[rVV10] Ca3Cr2Si3O12 [No. 230]: lattice parameter a = 12.109 Å [experiment: a = 11.97 Å (uvarovite)]
[r²SCAN+rVV10] hexagonal perovskite Ba5Ta4O15: atomisation energy per atom = 7.02 eV atom⁻¹
[HSE06] MoBr3 (molybdenum(III) bromide) [No. 59]: calculated band gap Eg = 3.0 eV
[r²SCAN+D3] δ-dierbium trisulfide [No. 11]: lattice parameter a = 10.037 Å, lattice parameter b = 3.953 Å, cell length c = 17.390 Å, lattice angle β = 98.65 degrees
[B3LYP] perovskite rubidium trifluoromanganate [No. 221]: spin magnetic moment μS on the manganese atom = 4.27 μ_B
[rev-vdW-DF2] Cu2O(SO4) (copper(II) oxysulfate) [No. 12]: atomic volume = 12 A^3/atom [experiment: volume 11.94 Å³/atom (diffraction)]
[vdW-DF-cx] chalcopyrite CuAlSe2 [I-42d]: calculated min. direct gap = 0.96 eV [experiment: band gap 2.65 eV]
[BLYP] BaH2 (barium dihydride) [No. 62]: formation enthalpy = -0.6 eV atom⁻¹ [experiment: formation enthalpy -40.9 kcal/mol (298 K)]
[rev-vdW-DF2] Zn2MoO4(TeO3) [No. 4]: lattice parameter a = 5.182 Å, lattice parameter b = 8.473 Å, cell length c = 7.280 Å, lattice angle β = 99.69 degrees
[HSE06] orthorhombic calcium metatantalate: atomic volume = 12 A^3/atom [experiment: volume 12.41 Å³/atom (diffraction)]
[r2SCAN] Rb2CuCl4 (rubidium tetrachlorocuprate(II)) [No. 64]: atomic volume = 29 A^3/atom [experiment: volume 28.70 Å³/atom (diffraction)]
[r²SCAN+rVV10 with independent particles and HSE06's gap, where absorption reaches 1 per μm] NaSb [No. 14], geometry optimized at the r²SCAN+rVV10 level (remark: by direct transitions alone, 0.24 eV above the indirect gap): calculated optical energy gap = 1.14 eV [experiment: band gap 0.8 eV (monoclinic, approximate)]
[r²SCAN+D3] Ba2GdInSe5 [No. 36]: spin magnetic moment μS on the gadolinium atom = 6.98 μ_B
[HSE06] BeAl6O10 [P21/c]: lattice parameter a = 8.912 Å, lattice parameter b = 13.804 Å, cell length c = 9.542 Å, lattice angle β = 90.03 degrees
[HSE06+D3] α-PdSn2: atomic volume = 21 A^3/atom [experiment: volume 21.37 Å³/atom (diffraction)]
[BEEF-vdW] fcc palladium monohydride: lattice parameter a = 4.162 Å [experiment: a = 4.085 Å (fcc)]
[HSEsol] Rh2VSn [No. 139] (remark: in its own antiferromagnetic order): net spin moment = 0.0 μB/atom
[r²SCAN+U+rVV10] CrOCl (chromium(III) oxide chloride) [No. 59]: elastic constant C33 = 34.4 GPa, elastic constant C44 = 14.1 GPa, elastic constant C66 = 62.2 GPa
[HSE06+D3] PbTaSe2 [No. 187]: net spin moment = 0.0 μB/atom
[HSEsol] NaI [Fm-3m]: formation enthalpy = -1.4 eV atom⁻¹ [experiment: formation enthalpy -287.8 kJ/mol (298 K)]
[r²SCAN0] orthorhombic caesium lead bromide: formation enthalpy = -1.5 eV atom⁻¹
[PBE] Rb2ZrF6 (rubidium hexafluorozirconate) [No. 164] (remark: without LO-TO splitting): highest optical phonon frequency at Γ = 552 cm⁻¹
[r2SCAN] alpha-elemental terbium: lattice parameter a = 3.625 Å, cell length c = 5.783 Å [experiment: a = 3.6, c = 5.67 Å (hcp (A3))]
[MACE-MPA-0 (a learned potential that was trained on PBE), at its own relaxed structure and not DFT's] YSi2 [P6/mmm]: formation enthalpy = -0.5 eV atom⁻¹
[r²SCAN+D4] M'-yttrium orthotantalate: lattice parameter a = 5.107 Å, lattice parameter b = 5.440 Å, cell length c = 5.296 Å, lattice angle β = 96.43 degrees [experiment: a = 5.11, c = 5.292 Å (XRD, on the paper's own axes)]
[an optimally tuned hybrid with spin-orbit coupling] RbAuCl4 [C2/c], on the r2SCAN+rVV10 structure: calculated min. direct gap = 4.65 eV
[AM05] A15 Ti3Ir [No. 223]: atomic volume = 15 A^3/atom [experiment: volume 15.64 Å³/atom (diffraction)]
[vdW-DF2] rock-salt TaC [Fm-3m]: orientation-averaged shear modulus G = 188 GPa, polycrystalline elastic modulus E = 463 GPa, ν_iso = 0.229, elastic constant C11 = 611 GPa, elastic constant C12 = 122 GPa, elastic constant C13 = 122 GPa [experiment: shear modulus 221 GPa, Young's modulus 579 GPa, Poisson's ratio 0.24 (experiment of Brown et al. 1966), C11 550 GPa (B1, single crystal, neutron data), C12 150 GPa (B1, single crystal, neutron data)]
[MACE-MPA-0 (a learned potential that was trained on PBE), at its own relaxed structure and not DFT's] orthorhombic nickel monosilicide [No. 62]: formation enthalpy = -0.5 eV atom⁻¹ [experiment: formation enthalpy -83.9 kJ/mol, or -0.435 eV/atom (298 K)]
[rVV10] half-Heusler ZrCoSb: atomic volume = 19 A^3/atom
[LAK] L12 ScPt3 [Pm-3m]: lattice parameter a = 4.030 Å [experiment: a = 3.958 Å (ordered Cu3Au type)]
[HSEsol] cubic strontium difluoride: calculated band gap Eg = 9.1 eV